{"formula": "Hg4PbSSe4", "sg": "R3m", "xc": "r²SCAN", "density [g/cm3]": 9.306, "average nearest-neighbor distance [Å]": 2.863, "a-axis lattice constant [Å]": 4.095, "lattice parameter c [Å]": 50.04, "mean bond length between the Hg site and its 6 nearest neighbours [Å]": 2.868}
{"formula": "ordered ZrTe0.5Se0.5", "sg": "Pmc21", "xc": "GGA-PBEsol", "D(E) averaged from about 0.4 eV below to about 0.4 eV above EF [states/eV per atom]": 0.439}
{"formula": "Cu3Au-type Pt3Ti", "case": "-1% [110] uniaxial strain", "xc": "GGA-PBEsol", "atomic volume [Å3/atom]": 15, "measured": "unstrained Pt3Ti (Pm-3m): volume = 14.80 Å³/atom (diffraction)"}
{"formula": "Nb", "sg": "Pm-3n", "xc": "vdW-DF3-opt1", "atomic volume [Å3/atom]": 18, "measured": "Nb (Im-3m): volume = 17.98 Å³/atom (diffraction)"}
{"formula": "AuCuAgI2Br2", "sg": "Aem2", "xc": "GGA-PBEsol", "formation energy from the elements [eV/atom]": -0.3}
{"formula": "Cu6Ag6RuCo3", "sg": "Pm", "xc": "HSE06", "computed energy gap [eV]": 0.0}
{"formula": "alpha-carbon tetrafluoride", "sg": "C2/c", "case": "external pressure of 4 GPa", "xc": "MACE-MPA-0+D3(BJ) (machine-learned potential)", "atomic volume [Å3/atom]": 12, "measured": "CF4 (C2/c) at ambient pressure: volume = 13.28 Å³/atom (diffraction)"}
{"formula": "Cs2SrF4", "sg": "I4/mmm", "xc": "mBEEF", "atomic volume [Å3/atom]": 25}
{"formula": "NpCuNO", "sg": "P4/nmm", "xc": "GGA-PBEsol", "D(E) averaged from about 0.2 eV below to about 0.2 eV above EF [states/eV per atom]": 1.482, "spin polarization around the Fermi energy [%]": 99.66, "largest on-site spin moment [μB]": 2.623}
{"formula": "Sn2MoTiS8", "sg": "P2/m", "xc": "r²SCAN+D3(BJ)", "mean bond length between the Mo site and its 6 nearest neighbours [Å]": 2.423}
{"formula": "In2PdY6", "sg": "P-62m", "xc": "r²SCAN", "D(E) averaged from about 0.2 eV below to about 0.2 eV above EF [states/eV per atom]": 1.373}
{"formula": "Al3B3N3SbP2", "sg": "P31m", "case": "under biaxial strain of -0.75% in the (0001) plane", "xc": "r²SCAN", "computed energy gap [eV]": 0.9}
{"formula": "CdPb3Se4", "sg": "Amm2", "case": "external pressure of 3 GPa", "xc": "r²SCAN+rVV10", "longest Se bond length in the first coordination shell [Å]": 3.106, "change in cell volume [%]": -6.506}
{"formula": "MnCoZrSi2", "sg": "I-4m2", "xc": "RPA@PBEsol", "remark": "doubtful: it includes the strain energy of another functional's geometry", "formation energy from the elements [eV/atom]": -0.6}
{"formula": "Bi3SbS3", "sg": "P21/m", "case": "+2% biaxial strain in the (100) plane, other dimensions held", "xc": "HSE06", "computed smallest valence-to-conduction band gap at the same k-point [eV]": 1.031}
{"formula": "AgSr5", "sg": "P4/mmm", "xc": "vdW-DF-cx", "remark": "doubtful: it includes the strain energy of another functional's geometry", "formation energy from the elements [eV/atom]": -0.1}